DFT results

MS2 gives W2Mo2S7Se (#6) (remark: doubtful: it includes the strain energy of another functional's geometry) a ΔE_f of -0.8 eV per atom.

PW91 predicts that SrCaSn2O6 (#123) has a CBM effective mass of 0.20 m0.

SevenNet-l3i5 (machine-learned potential) gives cinnabar-type HgTe (#152) a ΔE_f of 0.0 eV per atom. In experiments on HgTe (cubic, F-43m), the formation enthalpy is -32.2 kJ/mol (298 K).

DFT-LDA gives MgCo6Ga6 (P6/mmm) an electronic density of states near the Fermi level (within about 0.4 eV) of 1.014 states/eV per atom, a spin polarisation near the Fermi level of -42.76 % and a maximum local spin moment of 0.494 μ_B.

MACE-MPA-0 (machine-learned potential) predicts that WSiC2 (#156) (+1.5% (0001) biaxial strain) has an average volume per atom of 12 Å³ per atom.

DFT-LDA predicts that a 2D sheet of NbSe2 has a workfunction of 5.8 eV.

MACE-MPA-0+D3(BJ) (machine-learned potential) gives YTaO4 (#119) (+0.8% (001) biaxial strain) an E(ε) − E(0) of 1.430 meV per atom and an average in-plane stress (tensile positive) of 1.900 GPa.

DFT (PBE) predicts that LaAlGe (#109) (ε_[110] = +1.5%, uniaxial) has an average volume per atom of 24 Å³ per atom. In the lab, unstrained LaAlGe (I41md) shows a volume of 23.23 Å³/atom (diffraction).

DFT (PBE) gives alpha-Ti (P63/mmc) (-0.8% biaxial strain in the (0001) plane) a lowest ω_opt(Γ) (< 0 if imaginary) of 130.4 cm⁻¹.

PBE+D3(BJ) predicts that TaMoS2Te2 (#156) (+2.4% (0001) biaxial strain) has an average volume per atom of 22 Å³ per atom.

DFT (PBE) gives PtAuHg2Ge2 (#166) (remark: doubtful) a lattice parameter c of 24.48 Å.

HSE06@PBE predicts that HfGeO4 (#65) (+1.5% (001) biaxial strain) has a calculated bandgap energy of 3.5 eV.